| Crystal | Space group | measured | Functional | Mean atomic volume [Å3/atom] |
|---|---|---|---|---|
| I2 Lu2 P1 | P-3m1, #164 | - | r2SCAN+rVV10 | 28.6 |
| Pb1 Se2 Ta1 | P-6m2, #187 | volume 23.96 Å³/atom (diffraction) | r2SCAN | 24.5 |
| SrPd2H3 | Immm | - | r2SCAN | 11.8 |
| Ni2 Sb1 Te1 | P-6m2, #187 | - | r2SCAN | 17.7 |